Calculated properties

According to r2SCAN+SOC, PbAu (No. 194) (lattice parameters set to AuSn values) has a DOS near EF (about ±0.2 eV) of 0.303 states/eV per atom and a mean Fermi velocity ⟨vF⟩ of 11.46 10⁵ m/s. According to AM05, Ru3LiC (No. 221) (lattice parameters set to LiFe3C values) has a DOS near EF (about ±0.2 eV) of 0.973 states/eV per atom. According to v2-sregTM, Ru2HfVN4 (R3m) has a DOS near EF (about ±0.2 eV) of 0.357 states/eV per atom, a spin polarisation of the electronic states near the Fermi level of 99.31 % and a maximum spin magnetic moment on a single atom of 1.180 Bohr magnetons. At the r2SCAN-L level, FeIr4Cd3 (P4/mmm) shows a DOS near EF (about ±0.2 eV) of 0.725 states/eV per atom, a spin polarisation of the electronic states near the Fermi level of 4.89 % and a maximum spin magnetic moment on a single atom of 3.221 Bohr magnetons. At the hybrid DFT (HSE06) level, GaAu2Sc3 (No. 123) shows a DOS near EF (about ±0.2 eV) of 0.385 states/eV per atom. At the DFT (r2SCAN) level, Al2WNb3B2 (No. 156) shows a DOS near EF (about ±0.2 eV) of 0.373 states/eV per atom. According to PBEsol+SOC, HoGa2 (holmium digallide) (No. 227) (lattice parameters set to HoAl2 values) has a DOS near EF (about ±0.2 eV) of 1.641 states/eV per atom, a maximum spin magnetic moment on a single atom of 3.408 Bohr magnetons and a maximum absolute local orbital moment of 3.758 Bohr magnetons. As measured, unstrained HoGa2 (P6/mmm) has an ordered moment of 9.5 μB (for Ho, 4.2 K). At the WC level, Ga5CoU (No. 123) (ε_[001] = +1%, uniaxial) shows a DOS near EF (about ±0.2 eV) of 0.695 states/eV per atom. According to DFT (r2SCAN), B2 PdMn (remark: not the ground state) has a DOS near EF (about ±0.2 eV) of 0.509 states/eV per atom, a spin polarisation of the electronic states near the Fermi level of -46.02 % and a maximum spin magnetic moment on a single atom of 4.145 Bohr magnetons. Measurements on PdMn (CuAuI type, P4/mmm) find an ordered moment of 4.4 μB (for Mn, 298 K, neutron diffraction). At the WC level, L12 Fe3Ga (Pm-3m) (-0.75% uniaxial strain along [111]) shows a DOS near EF (about ±0.2 eV) of 0.496 states/eV per atom, a mean Fermi velocity ⟨vF⟩ of 2.770 10⁵ m/s, a spin polarisation of the electronic states near the Fermi level of -20.15 % and a maximum spin magnetic moment on a single atom of 2.335 Bohr magnetons. Experimentally, unstrained Fe3Ga (Fm-3m) has an ordered moment of 2.5 μB (for Fe). At the mBEEF level, Al6Cu2CoIr (No. 156) shows a DOS near EF (about ±0.2 eV) of 0.251 states/eV per atom. According to OFR2, Sr2PtNiO6 (R-3) (-1.5% biaxial strain in the (11-20) plane) has a DOS near EF (about ±0.2 eV) of 0.450 states/eV per atom. According to DFT-PBEsol, Au4ScCa3 (No. 123) (-1.5% (001) biaxial strain) has a DOS near EF (about ±0.2 eV) of 0.694 states/eV per atom and a half-trace of the in-plane stress tensor (compression negative) of -1.399 GPa. At the rMS-RPBEl level, CaPdAgSn2 (I-4m2) shows a DOS near EF (about ±0.2 eV) of 0.446 states/eV per atom. At the DFT (r2SCAN) level, GaZnV (No. 194) shows a DOS near EF (about ±0.2 eV) of 0.564 states/eV per atom, a spin polarisation of the electronic states near the Fermi level of 6.05 % and a maximum spin magnetic moment on a single atom of 1.653 Bohr magnetons. According to hybrid DFT (HSE06), ZrTi3C4 (No. 65) has a DOS near EF (about ±0.2 eV) of 0.095 states/eV per atom.